Calculated properties

## PtPdAu2 (#10)
DFT-PBEsol results
formation enthalpy: -0.02 eV per atom

## ScGaN2 (R-3m)
DFT-PBE results
static dielectric constant ε_0: 53.0

## B4SbN3 (#215)
DFT-PBE results
density of states within about 0.2 eV of the Fermi energy: 0.080 states/eV per atom

## WMoO6 (#65)
DFT-PBE results
remark: doubtful: the gap is so narrow that the bands may be inverted
effective mass of electrons: 0.23 m0

## In (I4/mmm), at 4 GPa
DFT-PBE results
mean atomic volume: 25.1 Å3/atom
measured: In (I4/mmm) at ambient pressure: volume = 26.14 Å³/atom (diffraction)

## SnSiC2 (#115), -0.8% [100] uniaxial strain
DFT-PBE results
hole effective mass (harmonic mean over directions): 0.370 m0
total energy per atom referenced to zero strain: 0.906 meV/atom
tension-positive uniaxial stress: -2.580 GPa

## Al4InN5 (R-3m)
DFT-PBEsol results
lowest ω_opt(Γ) (< 0 if imaginary): 118.0 cm^-1
mean high-frequency relative permittivity: 6.028
orientationally averaged refractive index in the long-wavelength limit: 2.455
optical anisotropy Δn (n_e − n_o): 0.055
measured: Al0.8In0.2N (alloy, P63mc): electronic permittivity = 4.8 (film, along c, 300 K, spectroscopic ellipsometry), size of the birefringence = 0.068 (film, at 413 nm, optically positive, spectroscopic ellipsometry)

## VTiTaC3 (#107), (001) in-plane biaxial strain of +1.6%
DFT-PBE results
density of states within about 0.2 eV of the Fermi energy: 0.446 states/eV per atom
total energy per atom referenced to zero strain: 10.82 meV/atom
average in-plane stress (tensile positive): 10.10 GPa